{"compound": "face-centered cubic platinum", "method": "vdW-DF2", "magnetic moment [μ_B/atom]": 0.00}
{"compound": "millerite (nickel monosulfide)", "method": "vdW-DF2", "magnetic moment [μ_B/atom]": 0.00}
{"compound": "rhombohedral YFe₃", "space_group": "R3̄m", "experiment": "net moment = 1.33 μB/atom (at 2 K, by SQUID magnetometry, on a polycrystal)", "method": "revTPSS", "magnetic moment [μ_B/atom]": 1.35}
{"compound": "full-Heusler Co₂FeGa", "experiment": "saturation moment per atom = 1.292 μB", "method": "vdW-DF2", "magnetic moment [μ_B/atom]": 1.25}
{"compound": "α-manganese molybdate", "method": "optB86b-vdW", "remark": "in its own antiferromagnetic order", "magnetic moment [μ_B/atom]": 0.00}
{"compound": "Sm2Mn3Sb4S12", "space_group": "C2/m", "method": "r2SCANh", "remark": "in its own antiferromagnetic order; 4f moments left out", "magnetic moment [μ_B/atom]": 0.00}
{"compound": "C15 NbCo2", "space_group": "Fd-3m", "method": "vdW-DF2", "magnetic moment [μ_B/atom]": 0.12}
{"compound": "cementite (iron carbide)", "space_group": "Pnma", "experiment": "saturation moment per atom = 1.2 μB (cementite, 291 K, average per Fe atom at 18 C)", "method": "DFT-PBEsol", "magnetic moment [μ_B/atom]": 1.22}